First-principles data

formula  space group  system  observed  theory  remark  result
Ba15SrZr12Ti4O48  Cm  (11-1) surface  -  DFT-r2SCAN  may be polar  surface energy γ 1.16 J m⁻²
LiZrCu4  F-43m  -  -  DFT-r2SCAN  -  net magnetic moment μ 0.00 Bohr magnetons per atom
VCr2B4  Immm  (001) surface  -  DFT-r2SCAN  -  electron work function 4.13 eV
Y3InO6  Ia-3, #206  -  Y1.5In0.5O3 (alloy, Ia-3): band gap 4.7 eV (film, UV-vis transmission)  DFT-HSE06  -  theoretical minimum direct band gap 4.09 eV; theoretical band gap with SOC 4.01 eV
Tl7AlSb8  F-43m, #216  -  -  r2SCAN+rVV10  -  elongation of the Wulff shape 1; flatness of the crystal's equilibrium form 1; area-weighted mean surface energy from the Wulff construction 0.367 J m⁻²; E_f of a 5 nm nanoparticle 0.202 eV atom⁻¹; Wadell sphericity of the Wulff polyhedron 0.92
Cr8Hf7WF48  I4/mmm, #139  -  -  r2SCAN+U  -  formation energy -3.43 eV atom⁻¹
NpSe2Br2  P-1, #2  -  -  r2SCAN+rVV10  -  flatness of the crystal's equilibrium form 2.21; percentage of total facet area from the dominant form in the equilibrium morphology 47 %; area-weighted mean surface energy from the Wulff construction 0.21 J m⁻²; E_f of a 5 nm nanoparticle -1.258 eV atom⁻¹
TaMn3  P3m1, #156  -  -  DFT-PBEsol  -  theoretical Eg 0.00 eV